Calculated properties

Formula & Space group & Case & Theory & Remark & Result & experiment \\
\hline
orthorhombic SnAl$_{2}$BaO$_{6}$ & #44 & - & SevenNet-0 (machine-learned potential) & without LO-TO splitting & highest phonon wavenumber at q = 0 (without LO–TO splitting) 749 cm^-1 & - \\
InGaCl2Br2 & C2/m & -1% biaxial strain in the (100) plane & rev-vdW-DF2 & - & volume 27 Å3/atom & - \\
orthorhombic NbPb$_{2}$ScO$_{6}$ & #25 & (010) in-plane biaxial strain of -1% & DFT (PBEsol) & - & cell parameter a 3.962 Å; b-axis length 8.116 Å; unit-cell parameter c 4.190 Å; density ρ 7.990 g/cm^3; nearest-neighbor distance averaged over all atoms 2.036 Å; minimum first-shell coordination distance d$_{min}$ of O 1.830 Å & - \\
orthorhombic Zr$_{2}$SrBaO$_{6}$ & #65 & - & DFT (PBE) & - & density ρ 5.650 g/cm^3; nearest-neighbor distance averaged over all atoms 2.244 Å; cell parameter a 8.344 Å; b-axis length 8.400 Å; unit-cell parameter c 4.222 Å; shortest interatomic distance involving Zr 2.100 Å & - \\
tetragonal RuSrO$_{3}$ & #140 & (001) in-plane biaxial strain of -0.8% & DFT (PBEsol) & - & D(E) averaged from about 0.2 eV below to about 0.2 eV above E$_{F}$ 0.527 states/eV per atom; electron spin polarization in an energy window around E$_{F}$ -18.60 %; max. atomic spin moment m$_{s}$ 0.859 μB; strain energy per atom 1.641 meV atom⁻¹; mean in-plane stress (negative in compression) -2.523 GPa & unstrained RuSrO3 (Pnma): ordered moment = 1.4 μB (for Ru, neutron powder diffraction) \\
cubic Sn$_{2}$SrCaO$_{6}$ & #225 & - & PW91 & without LO-TO splitting & highest phonon wavenumber at q = 0 (without LO–TO splitting) 814 cm^-1 & - \\
LuTmIn2 & Fm-3m & - & LDA (VWN) & - & D(E) averaged from about 0.2 eV below to about 0.2 eV above E$_{F}$ 3.104 states/eV per atom; Fermi velocity averaged over the Fermi surface 1.187 10⁵ m/s; electron spin polarization in an energy window around E$_{F}$ -79.91 %; max. atomic spin moment m$_{s}$ 1.193 μB & - \\
AlB3N2P2 & P3m1 & - & rev-vdW-DF2 & - & cell parameter a 3.057 Å; unit-cell parameter c 13.68 Å; density ρ 2.242 g/cm^3; nearest-neighbor distance averaged over all atoms 1.765 Å & - \\
tetragonal Hg$_{2}$SSe & #115 & - & DFT (PBE) & - & ΔH$_{f}$ -0.3 eV per atom & - \\
BaMn2As2 & I4/mmm & +3% biaxial strain in the (110) plane & DFT (PBEsol) & - & cell parameter a 4.030 Å; unit-cell parameter c 13.41 Å; density ρ 6.061 g/cm^3; nearest-neighbor distance averaged over all atoms 2.652 Å; minimum first-shell coordination distance d$_{min}$ of As 2.468 Å; maximum distance from As to its first-shell neighbors 2.468 Å & unstrained BaMn2As2 (tetragonal ThCr2Si2-type, I4/mmm): a = 4.169, c = 13.473 Å (single crystal, 293 K, single-crystal x-ray diffraction) \\
monoclinic ZrHfSi$_{3}$Ge & #8 & - & PET-OMat-S (machine-learned potential) & without LO-TO splitting & highest phonon wavenumber at q = 0 (without LO–TO splitting) 401 cm^-1 & - \\
rhombohedral NbTaLi$_{2}$S$_{6}$ & #146 & (0001) in-plane biaxial strain of +1% & DFT (PBE) & - & CBM effective mass 0.55 m_0 & - \\
tetragonal InSc$_{5}$N$_{6}$ & #123 & - & PET-OMat-S+D3(BJ) (machine-learned potential) & - & ΔH$_{f}$ -1.7 eV per atom & - \\
GeSSe & P3m1 & on the lattice of SnSSe & PBE+D3(BJ) & - & nearest-neighbor distance averaged over all atoms 2.569 Å; average distance from the Ge site to its 6 nearest neighbors 2.581 Å & - \\
LiGaGe-type ZnLiSb & - & at 3 GPa & PBE+D3 & - & volume 19 Å3/atom & - \\
C3Si3N8 & P-6 & - & DFT (PBEsol) & - & volume 8 Å3/atom & - \\
Ga3NPAs & Cm & - & DFT (PBEsol) & - & ΔH$_{f}$ -0.2 eV per atom & - \\
WTaSe2Te2 & P3m1 & - & optB88-vdW & - & D(E) averaged from about 0.2 eV below to about 0.2 eV above E$_{F}$ 0.524 states/eV per atom & - \\
trigonal Ga$_{2}$NSb & #156 & - & DFT (PBE) & - & minimum optical phonon frequency ω$_{min}$ at the Γ point (imaginary modes negative) 49.06 cm^-1 & - \\
willemite-II Si3N4 & I-43d & +3% biaxial strain in the (111) plane & MACE-MPA-0 (machine-learned potential) & - & strain energy per atom 31.56 meV atom⁻¹; mean in-plane stress (negative in compression) 16.43 GPa & - \\
Fe5AgF12 & Cmmm & - & PBE+U & - & magnetization M 0.3 Bohr magnetons per atom & - \\
Mg2CdPb & Pmm2 & - & DFT (PBE) & doubtful: the k-mesh, or the interpolation on it, may be too coarse & D(E) averaged from about 0.2 eV below to about 0.2 eV above E$_{F}$ 0.355 states/eV per atom; Fermi velocity averaged over the Fermi surface 9.649 10⁵ m/s & - \\
orthorhombic AlBN$_{2}$ & #38 & at 6 GPa & HSE06@PBE & - & theoretical smallest valence-to-conduction band gap at the same k-point 4.056 eV & - \\
InGaS2 & - & sheet & HSEsol & - & theoretical band-gap energy 3.0 eV & - \\
TiNiSi4 & Amm2 & at 7.5 GPa & r2SCAN meta-GGA & - & maximum distance from Ni to its first-shell neighbors 2.646 Å; change in cell volume -5.438 % & - \\
tetragonal Pd$_{2}$BaP$_{2}$ & #123 & - & DFT (PBEsol) & - & D(E) averaged from about 0.2 eV below to about 0.2 eV above E$_{F}$ 0.381 states/eV per atom & - \\
cubic perovskite SnPbO$_{3}$ & - & - & DFT (PBEsol) & - & theoretical band-gap energy 1.4 eV & SnPbO3 (Fd-3m): band gap = 2.8 eV (powder, UV-vis diffuse reflectance) \\
trigonal Ge$_{2}$Au$_{2}$Te$_{5}$ & #156 & - & vdW-DF2 & - & D(E) averaged from about 0.4 eV below to about 0.4 eV above E$_{F}$ 0.558 states/eV per atom & - \\
monoclinic Mg$_{2}$GeSiN$_{4}$ & #7 & sheared by +3% between the [100] and [010] axes & HSEsol & - & theoretical band-gap energy 4.9 eV & - \\
wurtzite BP & #186 & - & GW (G₀W₀@PBEsol) & - & theoretical smallest valence-to-conduction band gap at the same k-point 3.590 eV & BP (F-43m): smallest direct gap = 4.25 eV (film, photo- and electroreflectance) \\
In4GaAlAs5P & Cm & - & DFT (PBEsol) & - & theoretical band-gap energy 0.0 eV & - \\
tetragonal Al$_{2}$AsP & #115 & +3% uniaxial deformation along [001], cell otherwise fixed & DFT-LDA & without LO-TO splitting & highest phonon wavenumber at q = 0 (without LO–TO splitting) 402 cm^-1 & - \\